formula & space group & system & experimental value & method & remark & volume per atom [Å^3/atom] \\
\hline
PtS$_{2}$ & P$\bar{3}$m1 & - & volume 18.26 Å³/atom (diffraction) & GFN1-xTB (tight binding) & - & 16.2 \\
Co6PtNi & P-6m2 & - & - & GGA-PBEsol & - & 11.0 \\
niningerite (MgS) & - & uniaxial strain ∥ [001]: -1% & unstrained MgS (Fm-3m): volume 17.61 Å³/atom (diffraction) & RPBE & - & 18.2 \\
Co2TiWO8 & Amm2 & - & - & PET-OMat-S (machine-learned potential) & not the ground state & 13.0 \\
W2Mo & Cmme & +1.2% biaxial strain in the (001) plane & - & LDA & - & 15.6 \\
YTiO2S & P4/mmm & - & - & MACE-MPA-0 (machine-learned potential) & - & 14.6 \\
rock-salt GaP & Fm$\bar{3}$m & - & GaP (F-43m): volume 20.24 Å³/atom (diffraction) & GGA-PBEsol & - & 16.5 \\
CuInSe2 & P3m1 & +1% biaxial strain in the (0001) plane & unstrained CuInSe2 (I-42d): volume 24.24 Å³/atom (diffraction) & PET-MAD-S 1.6 (machine-learned potential) & - & 24.9 \\
NaSr$_{2}$AsI$_{2}$ & P$\bar{6}$m2 & - & - & PET-MAD-S 1.6 (machine-learned potential) & - & 35.5 \\
SiO$_{2}$ & Pna2$_{1}$ & uniaxial strain ∥ [010]: +3.6% & unstrained SiO2 (P3221): volume 12.55 Å³/atom (diffraction) & non-SCC DFTB (tight binding) & - & 14.5 \\
Cd5S3Se2 & R3m & +1% biaxial strain in the (0001) plane & - & GGA-PBEsol & - & 26.4 \\
antifluorite Rb$_{2}$S & - & under an applied pressure of 1 GPa & Rb2S (Fm-3m) at ambient pressure: volume 37.31 Å³/atom (diffraction) & CHGNet 0.3.0 (machine-learned potential) & - & 37.6 \\
Hf3TiN4 & Imm2 & - & - & PET-OMat-S (machine-learned potential) & - & 11.2 \\
BiSbO4 & Cmmm & - & BiSbO4 (C2/c): volume 12.86 Å³/atom (293 K, diffraction) & GGA-PBE & - & 14.8 \\
Mg2TiGeO6 & R3 & +0.8% biaxial strain in the (0001) plane & - & MACE-MPA-0 (machine-learned potential) & - & 10.5 \\
SrSnN2 & P4/nmm & - & - & optB88-vdW & - & 17.4 \\
Ti4Ta3VC8 & C2/m & +2.4% uniaxial strain along [001] & - & GGA-PBE & - & 10.6 \\
In & Im-3m & started as bcc & In (I4/mmm): volume 26.14 Å³/atom (diffraction) & GGA-PBEsol & - & 25.8 \\
chalcopyrite CuAlS$_{2}$ & - & - & volume 18.38 Å³/atom (diffraction) & PET-MAD-S 1.6+D3(BJ) (machine-learned potential) & - & 18.1 \\
β-InSe & P63/mmc & +1.5% biaxial strain in the (0001) plane & - & PBE+D3(BJ) & - & 30.0 \\
L12 Pt$_{3}$Fe & - & - & volume 14.42 Å³/atom (diffraction) & PW91 & not the ground state & 15.0 \\
WMo$_{5}$N$_{6}$ & P$\bar{3}$m1 & - & - & PET-OMat-S (machine-learned potential) & - & 10.1 \\
Sb$_{2}$Si$_{2}$O$_{7}$ & Fd$\bar{3}$m & - & - & r²SCAN & - & 10.4 \\
CuSbOSe & R3m & - & - & SevenNet-l3i5 (machine-learned potential) & - & 18.8 \\